First-principles data

## PbMgSSe [P4/mmm, No. 123], on the lattice of PbCdSSe
r2SCAN results
average nearest-neighbor distance: 2.901 Å
avg. NN distance at the Mg site (6 neighbors): 2.921 Å

## NbW2C2N [P3m1, No. 156], +3% biaxial strain in the (0001) plane
LDA results
unit-cell edge length a: 2.989 Å
unit-cell edge length c: 8.408 Å
density ρ: 12.73 g cm⁻³
average nearest-neighbor distance: 2.204 Å
minimum first-shell distance around N: 2.194 Å
maximum distance from N to its first-shell neighbors: 2.269 Å

## cubic SrNbO3, +1% uniaxial strain along [001]
PET-OMat-S (machine-learned potential) results
atomic volume: 13.8 Å³/atom
experimental value: unstrained SrNbO3 (Pnma): volume = 13.07 Å³/atom (diffraction)

## Co6PtNi [P-6m2, No. 187], -0.8% uniaxial strain along [0001]
EAM (force field) results
energy relative to the unstrained structure: 0.631 meV/atom
axial stress under uniaxial loading (tensile positive): -2.230 GPa

## Li4Mg [C2/m]
LDA (VWN) results
D(E) averaged from about 0.2 eV below to about 0.2 eV above EF: 0.507 states/eV per atom

## SrCu4As2 [R-3m], -3% biaxial strain in the (0001) plane
r2SCAN results
D(E) averaged from about 0.2 eV below to about 0.2 eV above EF: 0.262 states/eV per atom
average in-plane stress (tensile positive): -6.951 GPa

## hexagonal lanthanum bromide, -2.4% biaxial strain in the (0001) plane
PBEsol results
energy relative to the unstrained structure: 3.941 meV/atom
average in-plane stress (tensile positive): -0.840 GPa

## cubic perovskite CaMoO3, at 6 GPa
PBE results
lowest zone-center optical phonon frequency (negative if imaginary): -43.00 1/cm

## Hf2Zr2C3N [R-3m], -2.4% biaxial strain in the (0001) plane
LAK results
D(E) averaged from about 0.2 eV below to about 0.2 eV above EF: 0.145 states/eV per atom

## RuSn2 [I4/mcm, No. 140]
r2SCAN results
unit-cell edge length a: 6.386 Å
unit-cell edge length c: 5.775 Å
density ρ: 9.545 g cm⁻³
average nearest-neighbor distance: 2.793 Å
minimum first-shell distance around Ru: 2.793 Å
maximum distance from Ru to its first-shell neighbors: 2.888 Å
experimental value: a = 6.389, c = 5.693 Å (diffraction)

## Cd3SnSe3Te [P3m1, No. 156]
PBEsol results
theoretical band gap: 0.49 eV

## PbHg3Zn2S6 [P3m1, No. 156]
PET-MAD-S 1.6 (machine-learned potential) results
atomic volume: 25.0 Å³/atom